Computed values

CsYTe3O8 (R-3); RPBE; unit-cell parameter a: 7.573 Å; lattice parameter c: 30.302 Å; vs expt.: a = 7.377, c = 28.933 Å (298 K, diffraction)
Ca$_2$AlNbO$_6$ (P2$_1$/c, #14); GGA-PBEsol; static k value: 24.2; vs expt.: static permittivity = 30 (dielectric resonator)
Sr2YTaO6 (P21/c); r2SCAN0; computed energy band gap: 6.66 eV; vs expt.: optical gap = 4.7 eV (at room temperature, from the onset of optical absorption)
vacancy-ordered double perovskite Cs2TeBr6 (Fm-3m); HSE06, corrected for spin-orbit coupling; computed minimum direct band gap: 2.87 eV
Fe2As (P4/nmm); PBE+D3; cell volume per atom: 12.3 Å^3/atom; vs expt.: volume = 13.10 Å³/atom (diffraction)
lime (CaO), structure relaxed at the r²SCAN level; an optimally tuned hybrid; computed energy band gap: 6.37 eV; vs expt.: band gap = 7.0 eV
rhombohedral Sb (R-3m); B3LYP (remark: it relaxed far from the starting structure); computed energy band gap: 2.36 eV; vs expt.: Sb (amorphous): band gap = 0.1 eV
Cs2TlAgBr6 (Fm-3m); LDA; cell volume per atom: 31.7 Å^3/atom
GdAs (Fm-3m, #225); vdW-DF3-opt2; spin contribution to the Gd magnetic moment: 6.93 Bohr magnetons
Re$_2$Al (I4/mmm, #139); optB86b-vdW; cell volume per atom: 14.3 Å^3/atom
Ruddlesden-Popper Sr2TiO4 (I4/mmm); LDA; static k value: 52.1; vs expt.: static permittivity = 37 (ceramic, microwave frequency)
KSi$_2$P$_3$ (C2/c, #15), structure relaxed at the r²SCAN level; PBE0; computed energy band gap: 2.37 eV
SrAl$_2$O$_4$ (P2$_1$, #4); vdW-DF3-opt2; computed energy band gap: 4.19 eV; vs expt.: optical gap = 6.5 eV (onset of fundamental absorption in VUV spectra)
tetragonal SrMoO$_4$; revPBE+D3; cell volume per atom: 14.9 Å^3/atom; vs expt.: volume = 14.64 Å³/atom (298 K, diffraction)
Na$_2$O$_2$ (P-62m, #189); BEEF-vdW; unit-cell parameter a: 6.296 Å; lattice parameter c: 4.540 Å; vs expt.: a = 6.22, c = 4.47 Å
orthorhombic HoFeO$_3$; B3LYP (remark: 4f levels left out); computed energy band gap: 3.54 eV; vs expt.: optical gap = 2.07 eV (taking the gap as direct, at room temperature, from a Tauc plot of absorbance, on a polycrystal)
scheelite CaWO$_4$; PBE+D3; highest zone-center phonon frequency with LO-TO splitting: 899 cm^-1
tetragonal RbH$_2$PO$_4$; HSEsol; computed energy band gap: 7.33 eV
USi3 (Pm-3m); r²SCAN; atomization energy per atom: 5.19 eV atom⁻¹
P-phase NaNbO$_3$; HSEsol; unit-cell parameter a: 5.454 Å; b-axis lattice constant: 5.522 Å; lattice parameter c: 15.357 Å; vs expt.: a = 5.503, b = 5.568, c = 15.516 Å (diffraction, on the paper's own axes)
EuIn$_2$As$_2$ (P6$_3$/mmc, #194); LAK; magnetization M: 1.40 μ_B/atom; vs expt.: saturation moment per atom = 1.38 μB (single crystal, in a saturating field, 2 K, magnetization isotherm)
kagome metal CsTi$_3$Bi$_5$; LDA, Reuss's bound, as under hydrostatic pressure; B$_0$: 25 GPa
YNiC$_2$ (Amm2, #38); rev-vdW-DF2; P-wave velocity: 7.08 km/s; transverse acoustic velocity: 4.12 km/s; Debye temperature θ$_D$: 589 K; vs expt.: YNiC2 (Cm): Debye temperature = 620 K (polycrystal, calorimetric, relaxation calorimetry)
YAB (YAl$_3$(BO$_3$)$_4$) (R32, #155); GGA-PBE; B$_0$: 185 GPa